DFT results

compound	symmetry	case	functional	volume [Å³ per atom]	experimental value
MgCeNi2P2	P-3m1	-	OFR2	15.3	-
Cs2AgSiBr5Cl	I4mm	-	r2SCAN meta-GGA	30.8	-
TaNbAsSb	Cm	-	r2SCAN meta-GGA	19.3	-
BaGa2B2O7	R32	-	MACE-MPA-0 (machine-learned potential)	16.2	BaGa2B2O7 (Cmcm): volume = 12.36 Å³/atom (diffraction)
CuPt-type InGaP2	-	R3m ordering, 50% unlike pairs	PET-MAD-S 1.6+D3(BJ) (machine-learned potential)	22.6	-
K5AgO2Se	P4/mmm	under uniaxial strain of +1% in the [001] direction	r2SCAN meta-GGA	28.5	-
CIAs	Pmmn	-	PET-OMat-S+D3(BJ) (machine-learned potential)	31.7	-
RuOCl2	Immm	-	HSE06+D3(BJ)	17.9	-